{"formula": "TiNiPt3", "sg": "Cm, #8", "xc": "r²SCAN", "cell volume per atom [A^3/atom]": 14.3}
{"formula": "Cs2Ag3H5", "sg": "C2/m, #12", "xc": "optB88-vdW", "remark": "doubtful: it includes the strain energy of another functional's geometry", "heat of formation [eV/atom]": 0.01}
{"formula": "epsilon-Ag3Sn", "sg": "Pmmn", "case": "+0.75% uniaxial strain along [010]", "xc": "r²SCAN", "ρ [g/cm3]": 9.732, "mean nearest-neighbour distance [angstrom]": 2.953, "distance from silver to the closest atom in its first coordination shell [angstrom]": 2.945, "longest Ag–neighbour distance in the first coordination sphere [angstrom]": 3.042, "average transverse strain [%]": -0.266, "observed": "unstrained Ag3Sn (Cu3Ti type (oP8), Pmmn): density = 9.93 g/cm³"}
{"formula": "TaNb3V2C3", "sg": "P3m1", "xc": "r²SCAN", "ρ [g/cm3]": 8.478, "mean nearest-neighbour distance [angstrom]": 2.127, "a [angstrom]": 3.058, "c-axis lattice parameter [angstrom]": 14.46, "mean distance d_avg of the 3 nearest atoms from the V site [angstrom]": 2.061}
{"formula": "Y2S3", "sg": "R-3, #148", "case": "on the lattice of Sc2S3", "xc": "PBEsol", "remark": "without LO-TO splitting", "highest phonon wavenumber at q = 0 (without LO–TO splitting) [cm^-1]": 411}
{"formula": "Cd2ScGe", "sg": "P4/mmm, #123", "xc": "MS0", "N(E) within ~0.2 eV of EF [states/eV per atom]": 0.362}
{"formula": "NbIr3", "sg": "R-3m, #166", "xc": "PET-OMAD-S (machine-learned potential)", "cell volume per atom [A^3/atom]": 14.6, "observed": "NbIr3 (Pm-3m): volume = 14.75 Å³/atom (diffraction)"}
{"formula": "Li2SiS3", "sg": "Cc, #9", "xc": "PBEsol", "ΘD (elastic) [K]": 351.3}
{"formula": "CoNiZnSn", "sg": "F-43m", "xc": "r²SCAN", "net magnetization [Bohr magnetons per atom]": 0.36}
{"formula": "Ba2MgS3", "sg": "P-3m1, #164", "xc": "PBEsol", "hole effective mass mh* harmonically averaged over directions [mₑ]": 0.499, "polycrystalline shear modulus in the Voigt-Reuss-Hill approximation [GPa]": 22.52, "VRH Young's modulus [GPa]": 59.16, "elastic stiffness c11 [GPa]": 72.28, "elastic stiffness c12 [GPa]": 43.02}
{"formula": "PtAuAg2", "sg": "P4mm, #99", "xc": "PBEsol", "ΘD (elastic) [K]": 218.9}
{"formula": "AgScPbO4", "sg": "I-4, #82", "xc": "WC", "remark": "doubtful: it relaxed to a cell whose proportions differ from the given one's by over 8%", "lowest Γ-point phonon frequency excluding acoustic modes (imaginary reported as negative) [cm^-1]": 30.75}